Calculated properties

FeSi-type OsSi (space group P213), neutral Si(Os) defect, Si-rich limit, 32-atom supercell
functional: PBE
defect formation energy: 1.6 eV

Ta2Nb3N5 (space group Amm2), (010) surface, 22.2 Å film
functional: WC
electron work function: 4.2 eV

CoNi2Al3 (space group P-3m1), Ga(Co) defect, 1-in-6 replacement
functional: MACE-MPA-0 (machine-learned potential)
substitution energy E_sub: 1.6 eV

LaIn3, thin film exposing the (111) face, ca. 8 Å thick
functional: PBE
theoretical band-gap energy: 0.0 eV

rock-salt NiO
functional: LDA
remark: doubtful
mean atomic volume: 8 Å³/atom
experiment: volume 9.08 Å³/atom (diffraction)

SiGe7 (space group P-43m)
functional: PET-OMat-S (machine-learned potential)
formation enthalpy: 0.0 eV per atom

Zr2Ta5C7 (space group C2/m), neutral C vacancy (site 2 of 4), 28-atom cell, from the pure elements
functional: PBE
remark: doubtful: it includes the strain energy of another functional's geometry
defect formation energy: 0.6 eV

CsLiS (space group P63/mmc)
functional: PBE
remark: doubtful: it includes the strain energy of another functional's geometry
formation enthalpy: -1.1 eV per atom

WSe2, Ga substituting for W in a sheet, 1 in 12
functional: PBE
remark: doubtful: the moment doesn't fit the electron count, so bands are partly filled on this k-mesh
net magnetic moment of the simulation cell (spin only): 0.592 μ_B
largest local magnetic moment (spin contribution): 0.065 μ_B

CdZn7S8 (space group P3m1), Ag substituting for Cd, 1 in 4
functional: PBE
substitution energy E_sub: 1.6 eV

TiPdSi2(010) surface (space group Pmn21), 11.8 Å thick layer
functional: PBE
surface energy: 0.8 J/m^2

Hf3TiS4Se4 (space group P3m1), neutral Vac(Se) defect (site 1 of 4), 48 atoms per supercell
functional: PBE+D3(BJ)
average outward movement of the atoms coordinating the defect site: 0.047 Å
maximum host-atom displacement Δr_max: 0.047 Å

TaWN2 (space group P3m1)
functional: LDA
remark: doubtful
c: 6.130 Å

LaYO2I2 (space group Imma), 2D slab, 1-layer-thick film
functional: optB88-vdW
CBM depth below vacuum: 2.8 eV

AgInSn(010) surface (space group Amm2), 5.2 Å thick layer
functional: PBE
remark: doubtful: it includes the strain energy of another functional's geometry
surface energy: 0.5 J/m^2

hexagonal VB2
functional: rev-vdW-DF2
density of states N(E) averaged over approximately EF ± 0.4 eV: 0.390 states/eV per atom